DFT results

Calculations on rhombohedral Al2AsSb (space group R3m, No. 160) ((0001) biaxial strain, ε_∥ = +1.5%, ε_⊥ = 0) with LDA yield a computed band gap of 0.33 eV.

With GGA-PBE, we obtain for Fe5B2Si (space group I4/mcm) (-0.75% uniaxial strain along [001]) a net moment of 1.11 μB/atom. When unstrained Fe5B2Si (tetragonal Cr5B3-type, I4/mcm) is measured, the saturation moment per atom is 1.169 μB (powder, 10 K, M(H) magnetisation).

With GGA-PBE, we obtain for scheelite-type HfGeO4 (uniaxial strain ∥ [100]: -1.5%) (remark: doubtful) a hole mass (harmonic mean over directions) of 1.333 m_e.

Calculations on InGaAl2P4 (space group Pm) (+2.25% shear strain between [001] and [100]) with PBE0@PBE yield a computed band gap of 2.72 eV.

Calculations on trigonal TaNbMo2Co8 (space group P3m1, No. 156) (uniaxial strain ∥ [1-100]: +2%) with RPBE yield a density of states within about 0.4 eV of the Fermi level of 1.450 states/eV per atom, a spin polarisation near the Fermi level of -10.47 % and a largest spin moment on one atom of 0.974 μB.

Calculations on rhombohedral RbAsF6 (space group R-3, No. 148) with GGA-PBEsol yield a mean electronic relative permittivity of 2.003, a long-wavelength refractive index (mean over directions) of 1.415 and a birefringence (extraordinary less ordinary index) of 0.015.

With GGA-PBE, we obtain for Sr2CuCoO6 (space group P4/mmm) a net moment of 0.31 μB/atom.

Calculations on orthorhombic GaB3N2P2 (space group Imm2, No. 44) with MACE-MPA-0+D3(BJ) (machine-learned potential) (remark: doubtful: it relaxed to a cell whose proportions differ from the given one's by over 8%) yield a volume of 13.7 Å³/atom.

Calculations on cubic LiIrAl2 (space group Fm-3m, No. 225) with r2SCAN+SOC yield a computed band gap of 0.00 eV.

Calculations on hexagonal MoBiI (space group P-6m2, No. 187) with rev-vdW-DF2 yield a density of 9.293 g/cm³, a mean distance to the nearest neighbour of 2.851 Å, a lattice constant a of 3.444 Å, a lattice constant c of 15.02 Å and a mean distance from the Bi site to its 3 nearest neighbours of 2.884 Å.

With PBE+U, we obtain for Gd2NiCu4B4 (space group C2/m) a lattice constant a of 9.774 Å, a lattice constant b of 5.265 Å, a lattice constant c of 6.454 Å and a β of the conventional cell of 121.2 °.

With HSE, we obtain for rhombohedral Cd2SnGeO6 (space group R3, No. 146) a computed smallest direct gap of 2.150 eV.

With PBE+D3(BJ), we obtain for Sn4S5Se3 (space group Cm) (+3% uniaxial strain along [010]) a mean electron mass of 0.34 m_e.

With PET-OMat-S (machine-learned potential), we obtain for orthorhombic In4GaP5 (space group Imm2, No. 44) (uniaxial strain ∥ [001]: +1.5%) a volume of 25.4 Å³/atom.

With r²SCAN, we obtain for orthorhombic ZrW (space group Cmmm, No. 65) a volume of 18.5 Å³/atom.

With LDA, we obtain for rhombohedral Al3GaO6 (space group R3, No. 146) a computed band gap of 4.78 eV. In experiments on Al3GaO6 (alloy, R-3c), the band gap is 7.88 eV (film, XPS energy-loss onset).